{"compound": "SiClI2* → SiI2* + Cl* step on the Si-terminated IrSi(011) slab (axes b < a < c)", "method": "rev-vdW-DF2", "remark": "this method missed its lab check; the saddle has no imaginary mode on a rigid slab", "forward activation barrier from the adsorbed reactant [eV]": 0.10}
{"compound": "[Hf(C6H6O7)(H2O)5]²⁺(aq)", "system": "dodecahedral, singlet, ligand bound by 1 alcohol OH and 2 carboxyl O, protonated at carboxyl O and coordinated alcohol O; ligand, in any protonation state: citrate", "method": "ωB97M-V/SMD//B3LYP-D4 with 12 explicit outer waters", "total intrinsic atomic orbital (IAO) charge on the outer waters [e]": 0.75}
{"compound": "amorphous InGaZnO_x (In/Ga/Zn molar ratio 1/2/1)", "system": "Ga atom (bonded to 5 O; 3.88 Å from the defect) at interstitial H (charge +1; as a hydroxyl; nearest metals Zn at 2.3 Å, Ga at 2.5 Å, In at 2.7 Å, Zn at 2.8 Å and Ga at 3.0 Å)", "method": "LAK on r2SCAN geometries", "remark": "such values missed their lab check; a learned potential made the glass; includes a lasting rearrangement of the glass", "⁷¹Ga QCC (C_Q) [MHz]": 10.7}
{"compound": "gaseous IrCl⁻", "system": "quartet, anion of: iridium monochloride", "method": "ωB97M-V//ωB97X-D3(BJ)", "remark": "a ground state's spin is unsure", "electronic spin-state splitting E_doublet − E_quartet [eV]": 0.08}
{"compound": "amorphous InGaZnO4 of low density (5.24 g/cm³)", "system": "Zn atom (bonded to 4 O at 1.91 to 2.02 Å) (the lower in coupling of 2 such), defect-free, quenched sample 7", "method": "LAK on r2SCAN geometries", "remark": "such values missed their lab check; a learned potential made the glass", "⁶⁷Zn quadrupole coupling C_Q (eQV_zz/h) [MHz]": -19.3}
{"compound": "zinc blende GaAs", "system": "As self-interstitial, charge 0, spin 1/2, about Cs symmetry, nucleus: As with 4 Ga at 2.42 to 2.46 Å, 4.03 Å from the atom with the most spin, mean of 2 alike", "method": "DD-PBE0 on HSE06 geometries", "arsenic-75 quadrupolar coupling constant CQ [MHz]": -13.3, "spin-up minus spin-down electron count in the atom's Voronoi cell [electrons]": 0.011}
{"compound": "HfO2:Ba (Pca2₁, 3.12% cation-site substitution, 1.56% of O sites vacant for charge balance)", "system": "zero stress, single Hf31BaO63 SQS, single domain, axis 1 ∥ long axis, axis 3 ∥ P (fluorite reference)", "method": "DFT (LDA)", "remark": "not checked against measurements", "d33 [pm/V]": -2.7, "d31 [pm/V]": -1.3, "d32 [pm/V]": -2.7, "d15 [pm/V]": -1.8, "d24 [pm/V]": 6.7, "effective piezoelectric coefficient d33,f of a clamped film along c [pm/V]": -4.02}
{"compound": "adlayer of IrCp on Ir(211)", "system": "cell cross-section 1.82 nm^2", "method": "rev-vdW-DF2", "remark": "not checked against measurements", "mean energy of formation per adsorbate from Ir(s), CH4(g) and H2(g) at 0.5 per nm² [eV]": 3.76, "mean energy of formation per adsorbate from Ir(s), CH4(g) and H2(g) at 1.1 per nm² [eV]": 3.81, "mean energy of formation per adsorbate from Ir(s), CH4(g) and H2(g) at 1.6 per nm² [eV]": 3.90, "mean energy of formation per adsorbate from Ir(s), CH4(g) and H2(g) at 2.2 per nm² [eV]": 3.93, "mean energy of formation per adsorbate from Ir(s), CH4(g) and H2(g) at 2.7 per nm² [eV]": 4.08, "mean energy of formation per adsorbate from Ir(s), CH4(g) and H2(g) at 3.3 per nm² [eV]": 4.31}
{"compound": "SrCu2Si2", "space_group": "I4/mmm, no. 139", "method": "DFT (r2SCAN)", "lattice constant a [Å]": 4.175, "unit-cell edge length c [Å]": 9.892, "measured": "a = 4.2 Å"}
{"compound": "pristine anatase TiO2(101)", "system": "ordered monolayer of the alcohol C8H18O (R-OH → RO* + H*, R = octyl, H* on a surface anion)", "method": "optB88-vdW on rev-vdW-DF2 geometries", "remark": "this kind of calculation missed its lab check; at one density or more, protons moved, so the layer isn't quite the equation's product", "most stable coverage by energy per molecule (among 2.58, 3.45 and 5.17) [molecules/nm²]": 5.17}
{"compound": "beta-Ga2O3", "system": "Nb replacing Ga, Wyckoff letter i, multiplicity 4, bonded to 6 O, mean bond length 2.00 Å", "method": "r2SCAN with HSE06 band edges", "remark": "a lower state may be missing", "zero-phonon line (ZPL) for hole capture at q = +1 [eV]": 3.14, "lattice reorganization energy λ (h⁺ capture, initial q = +1) [eV]": 1.06, "average phonon energy for hole capture in charge state +1 [meV]": 75, "lower bound on the Huang–Rhys factor S for hole capture in charge state +1": 14.1, "classical barrier for nonradiative hole capture in charge state +1 [eV]": 1.02, "FWHM at 300 K of the luminescence from hole capture by a centre of charge +1 [eV]": 0.70}
{"compound": "gas-phase reaction Zn(acac)2(thf) → Zn(acac)2 + THF", "system": "acac: acetylacetonato, thf: tetrahydrofuran", "method": "ωB97M-V//PBE0-D3(BJ)", "remark": "not checked against measurements", "bond dissociation enthalpy, ΔH_298 [kJ/mol]": 28.9, "Gibbs free energy change of the reaction at 298 K and 1 bar [kJ/mol]": -18, "Gibbs free energy change of the reaction at 500 K and 1 bar [kJ/mol]": -53, "Gibbs free energy change of the reaction at 700 K and 1 bar [kJ/mol]": -87}
{"compound": "Co", "space_group": "Fm-3m", "system": "Cu on Co's site", "method": "DFT (PBEsol)", "remark": "the same calculation in RPBE missed its lab check", "elastic dipole P, with Pij = P δij (positive for expansion of the host) [eV]": 1.1}
{"compound": "gas-phase dissociation WF5(OtBu)⁺ → WF5⁺ + OtBu", "method": "ωB97M-V//ωB97X-D3(BJ)", "remark": "not checked against measurements; the ion is at best metastable", "dissociation energy at 0 K [eV]": 2.72}
{"compound": "one Bi atom on free-standing graphene with a single C vacancy whose 3 rim atoms are replaced by N", "method": "rev-vdW-DF2 on r2SCAN+rVV10 geometries", "remark": "not checked against measurements; assumes that the spin changes freely", "penetration barrier through the sheet from the landing site [eV]": 5.40}
{"compound": "amorphous In-Ga-Zn oxide (In:Ga:Zn = 3:1:2)", "system": "metal with a share of the trapped electrons at an O vacancy (charge 0)", "method": "HSE06 on r2SCAN geometries", "remark": "such values missed their lab check; a learned potential made the glass; some sites include a lasting rearrangement of the glass", "site-averaged magnitude of the ⁷¹Ga NMR quadrupolar coupling C_Q (5 such Ga sites) [MHz]": 14.0, "⁷¹Ga QCC magnitude (C_Q), min. of 5 sites where the metal is Ga [MHz]": 9.9, "greatest absolute value of e²qQ/h (C_Q) for ⁷¹Ga among 5 such sites occupied by gallium [MHz]": 21.2, "1σ site-to-site scatter of the unsigned ⁷¹Ga quadrupole coupling C_Q (e²qQ/h) for 5 sites where the atom in question is Ga [MHz]": 4.6}
{"compound": "clean α-Al2O3(0001)", "system": "surface Al atom (bonded to 3 O, and to N of the adsorbate; 0.6 Å above the adsorbate-free surface's top heavy atom; one of 2 alike) beside reacted SiMe2(NMe2)2 (split into C4H12NSi (on Al and O) and C2H6N (on Al)), adsorbate coverage of 0.73 per nm²", "method": "r2SCAN on r2SCAN+rVV10 geometries", "remark": "other products may be lower", "atoms-in-molecules (AIM) charge on Al in the ground state [e]": 2.46, "Bader charge on core-ionised Al, counting the hole's positive charge [e]": 2.91, "range (max − min) of Al 2p3/2 shifts over like atoms in the initial-state approximation [eV]": 0.19}
{"compound": "the gas-phase reaction Ca(NH2)2 → Ca(NH2) + NH2", "method": "PBE0-D3(BJ)", "remark": "not checked against measurements", "bond dissociation enthalpy, ΔH_298 [kJ/mol]": 305.5, "entropy change of the reaction at 298 K and 1 bar [J/(mol K)]": 129}
{"compound": "(110)/(110) interface of body-centered cubic molybdenum and CsCl-type OsAl", "system": "stack given from the bottom up, 4/2 in-plane cell matching, maximum strain 2.6%, parallel close-packed rows", "method": "LAK + Landauer transport", "remark": "the same calculation in r2SCAN missed its lab check on sharp joins of pure metals; an idealized interface", "specific resistance (resistance × area) [fΩ m²]": 3.10, "mean electron reflectivity seen from the lower Mo [%]": 78.5, "mean electron reflection probability for incidence from the upper OsAl [%]": 79.9, "G/A (Landauer) [×10¹⁵ S/m²]": 0.2555}
{"compound": "Si-substituted Pca2₁ HfO2, 6.25% of cation sites", "system": "(001) epitaxial film, biaxial strain of +1%, alloy modelled by one Hf30Si2O64 SQS, spatially uniform switching where the spacer layers turn polar and the polar layers turn into spacers", "method": "HSE06 on r2SCAN+rVV10 geometries", "remark": "the polar phase is strongly distorted", "computed Eg (at the transition state) [eV]": 6.29}
{"compound": "splitting of SO(g) into atomic sulfur and atomic oxygen", "method": "B2GP-PLYP-D3(BJ)//ωB97X-D3(BJ)", "remark": "not checked against measurements", "dissociation energy at 0 K [eV]": 5.28}
{"compound": "CH3N(CH3)CH2C(CH2)O/δ-Ni2Si(100) (Ni-terminated, axes b < a < c)", "method": "rev-vdW-DF2", "net Bader charge of the adsorbate [e]": -0.82, "work function change upon adsorption at one adsorbate per 1.05 nm² [eV]": -1.02, "highest unscaled harmonic adsorbate frequency ω_max [cm^-1]": 3123}
{"compound": "N_O substitution in the W(110)/amorphous Al2O3/W(110) sandwich containing 6.2 extra O per nm²", "system": "at interface 1, 1.2 Å away from the last atomic plane of the electrode, bonded to 1×Al and 3×W, 8.8×10¹³ cm⁻²", "method": "hybrid DFT (HSE06)", "remark": "one site in one model; only its sign was checked against measurements", "ΔΦB,n (> 0 when the effective work function increases) [eV]": 0.11}
{"compound": "α-cristobalite SiO2(101) with 4.9 single silanols per nm²", "system": "F atom (in a molecule with no bond to the surface; bonded to C; one of 6 alike) of intact adsorbed hexafluoroacetylacetone (enol), coverage 0.61 per nm²", "method": "HSE06 ΔSCF on r2SCAN+rVV10 geometries", "remark": "not checked against measurements", "F 1s XPS chemical shift from F in the 1.35 Å F–C bond of gas-phase hexafluoroacetylacetone (Hhfac) [eV]": 0.08}